Computed values

- w-BN, (11-20) slab, film thickness 10.2 Å: HSE06@PBE IP 7.61 eV
- Al4InGaSe6, sheet: PBEsol (remark: doubtful) IP 5.89 eV
- SnTi2S3Se3, isolated sheet: r2SCAN (remark: doubtful) IP 5.87 eV
- zincblende GaSb [F-43m, cubic], (110) slab, film thickness 6.4 Å: HSE06 IP 4.88 eV [experiment: ionisation energy 4.79 eV (single crystal, (110) face, 1x1 surface)]
- 4H-SnS2, isolated sheet, 1-layer-thick film: PBE+D3(BJ) IP 6.74 eV [experiment: SnS2 (P-3m1): ionisation energy 6.44 eV (single crystal, 300 K, slight surface contamination, possible band bending, XPS)]
- B2NP [P3m1, trigonal], (11-20) slab, film thickness 5.8 Å: PBE IP 5.28 eV
- SiO2 [C222_1, orthorhombic], (110) slab, film thickness 13.1 Å: HSE06@PBE IP 8.17 eV [experiment: SiO2 (amorphous): ionisation energy 9.4 eV]
- InSb3Se3Te3, sheet: revPBE (remark: doubtful) IP 5.23 eV
- MgO, (110)-oriented film, roughly 14 Å in thickness, outermost Mg sites occupied by Zn: PBE IP 5.66 eV
- GaLiTe2 [R3m, rhombohedral], (11-20) slab, film thickness 8.7 Å: PBEsol IP 5.30 eV
- behierite (BTaO4), (110) slab, film thickness 4.4 Å: PBE IP 8.02 eV
- CdI2-type MgI2 [P-3m1], sheet, 1 layer: PBE+D3(BJ) IP 6.35 eV
- In3P2As [I-4m2, tetragonal], (100) slab, film thickness 8.5 Å: HSE06 IP 5.49 eV
- MoCaO4 [I4_1/a, tetragonal], (001) slab, film thickness 11.1 Å: r2SCAN IP 7.73 eV
- rhombohedral As, isolated sheet, 1-layer-thick film: HSE06 IP 5.72 eV
- ZnS [P4_2/mnm, tetragonal], (001) slab, film thickness 15.2 Å: PBE+D3(BJ) IP 6.03 eV [experiment: ZnS (phase not stated): ionisation energy 7.6 eV]
- SnGeTe2, sheet: r2SCAN (remark: doubtful) IP 3.92 eV
- baddeleyite-type TiO2 [P2_1/c, monoclinic], (001) slab, film thickness 10.0 Å: HSE06 IP 8.65 eV [experiment: TiO2 (P42/mnm): ionisation energy 7.57 eV (single crystal, (001) face, UPS work function plus XPS valence-band edge)]
- ordered In0.8Ga0.2P [Imm2, orthorhombic], (100) slab, film thickness 4.1 Å: HSE06@PBE IP 5.84 eV
- HfSSe [P3m1, trigonal], isolated sheet, 2-layer-thick film: PBE+D3(BJ) IP 5.68 eV
- ordered Cd0.5Hg0.5Se0.5Te0.5 [P3m1, trigonal], (11-20) slab, film thickness 4.4 Å: LDA IP 5.66 eV
- ordered Al0.25Ga0.75Te0.25Se0.25S0.5, isolated sheet: PBEsol (remark: doubtful) IP 5.16 eV
- Ge3SSeTe [Cm, monoclinic], (010) slab, film thickness 8.0 Å: r2SCAN IP 5.11 eV
- ordered Mg0.5Zn0.5Te [P3m1, trigonal], (11-20) slab, film thickness 6.7 Å: PBE IP 5.60 eV